compound	space group	system	measured	theory	remark	result
Ca6AuAg	I4/mmm	(100) surface, 10.4 Å film	-	optB88-vdW	-	E_vac − EF 2.95 eV
AuCu2Sn4	-	(0001) film, about 9 Å thick (on the ordered crystal's own axes)	-	HSEsol	doubtful	E_vac − EF 4.48 eV
(010)-oriented Hf₂NiGe₂ surface	C2/m	thickness t = 7.8 Å	-	DFT (LDA)	-	near-Fermi-level density of states (DOS, window half-width ≈ 0.2 eV) 0.777 states/eV per atom
BaMnZnF6	P312	-	-	evGW0@r2SCAN	-	calculated max. energy gap near EF 6.505 eV; calculated energy of the lowest unoccupied state relative to the highest occupied state 6.505 eV
delafossite copper(I) gallium oxide	R3̄m	substitutional Na impurity at the Ga site (Na_Ga), dopant: Na, 25%	undoped CuGaO2 (R-3m): band gap = 2.55 eV (powder, optical absorption)	CAM-B3LYP	doubtful	calculated max. energy gap near EF 1.831 eV
(112̄0)-oriented PbSnSe₂ surface	R3̄m	thickness t = 4.3 Å	-	DFT-r2SCAN	-	surface energy γ 0.17 J/m2
Zr₂PdS₄	I4₁/amd	neutral Zr on the Pd site (Zr_Pd), simulation box of 28 atoms	-	DFT (LDA)	-	maximum local spin moment 0.001 μB
HfZrV₂Se₈	C2/m	-	-	rVV10	doubtful: differences from other cells or methods may come from unequal k-meshes, smearings or other settings	spin polarisation of the electronic states near the Fermi level 69.24 %
Ti4CSb2P	P-3m1	Pb substituting for Sb, 1 in 8	-	MGGAC	-	near-Fermi-level density of states (DOS, window half-width ≈ 0.4 eV) 0.591 states/eV per atom
(100)-oriented NiCu₂Al surface	I4/mmm	thickness t = 3.5 Å	-	AM05	-	E_vac − EF 4.21 eV
K6Fe2O5	Cm	neutral O vacancy (site 3 of 3), 26-atom cell, from the pure elements	-	DFT-PBEsol	doubtful	energy of formation 4.75 eV
(001)-oriented Fe₂IrRh₆ surface	C2/m	thickness t = 12.9 Å	-	DFT-PBEsol	-	net magnetization 0.64 μB/atom
NiAg2Cu4	I4mm	neutral Ni-on-Cu antisite (next to 12 Cu and 1 Ni), 35-atom cell, from the pure elements	-	DFT-HSE06	doubtful: it includes the strain energy of another functional's geometry	energy of formation 0.24 eV
In₄Al₃P₃As₄	P1	neutral As on the In site (As_In) (site 2 of 4), 42-atom supercell, referenced to the pure elements	-	PET-OMat-S (machine-learned potential)	-	energy of formation 1.28 eV
(101)-oriented CrIr surface	P4/mmm	thickness t = 8.6 Å	-	WC	-	E_vac − EF 5.19 eV
(111)-oriented RhIn₂ surface	Fm3̄m	thickness t = 3.6 Å	-	LDA+SOC	-	E_vac − EF 4.50 eV